* indium oxide (R-3m): QSGW with the vertex band gap by QSGW with the vertex 3.45 eV, least direct gap by QSGW with the vertex 3.45 eV; vs experiment: In2O3 (Ia-3): band gap = 2.8 eV (indirect); In2O3 (cubic bixbyite, Ia-3): band gap = 2.9 eV
* kyawthuite (BiSbO4) (C2/c): QSGW with the vertex band gap by QSGW with the vertex 5.23 eV, least direct gap by QSGW with the vertex 5.36 eV
* Cd4Al6O13 (I-43m): QSGW with the vertex band gap by QSGW with the vertex 6.32 eV, least direct gap by QSGW with the vertex 6.45 eV
* tin sesquioxide (Pca21): QSGW with the vertex band gap by QSGW with the vertex 3.15 eV, least direct gap by QSGW with the vertex 3.52 eV